Simulation summary

Cs6MgBr8 [Fm-3m, No. 225] | r2SCAN+rVV10 | volume 46.9 Å³/atom
Mn22CoC6 [Fm-3m, No. 225] | r2SCAN | volume 10.6 Å³/atom
BiVO3F [P21/c, No. 14] | r2SCAN+U | volume 13.8 Å³/atom
Hg2SICl [C2/m, No. 12] | r2SCAN+rVV10 | volume 29.8 Å³/atom
ordered Na0.5Li0.5NbSe2 [P-3m1, No. 164] | r2SCAN | volume 19.3 Å³/atom
CaInPuCl6 [P-31c, No. 163] | r2SCAN+rVV10 | volume 31.6 Å³/atom
C3N3Cl3 [C2/c, No. 15] | r2SCAN+rVV10 | volume 16.6 Å³/atom [expt.: C3N3Cl3 (Pmmn): volume 21.63 Å³/atom (diffraction)]
orthorhombic BaCeO3 [Pnma, No. 62] | r2SCAN | volume 17.1 Å³/atom [expt.: volume 16.92 Å³/atom (diffraction)]